- fluorite-type barium dichloride: r2SCAN+rVV10 cell volume per atom 32.3 Å³/atom [lab value: volume = 32.95 Å³/atom (diffraction)]
- Sc4TiP5 [P63/mmc]: r2SCAN meta-GGA cell volume per atom 18.0 Å³/atom
- SmHgW2O8 [P21/c]: r2SCAN+rVV10 cell volume per atom 15.7 Å³/atom
- Ta5Co24 [I-43m]: r2SCAN meta-GGA cell volume per atom 11.8 Å³/atom